| Formula | Space group | System | Functional | Result | lab value |
|---|---|---|---|---|---|
| aktashite (Cu6Hg3As4S12) | - | - | PET-MAD-S 1.6 (machine-learned potential) | volume 20 Å³ per atom | volume = 20.43 Å³/atom (diffraction) |
| In2Ga5N7 | I-4m2, #119 | +1.6% (001) biaxial strain | GFN1-xTB (tight binding) | energy relative to the unstrained cell 2.834 meV/atom; mean in-plane stress, positive in tension 1.984 GPa | - |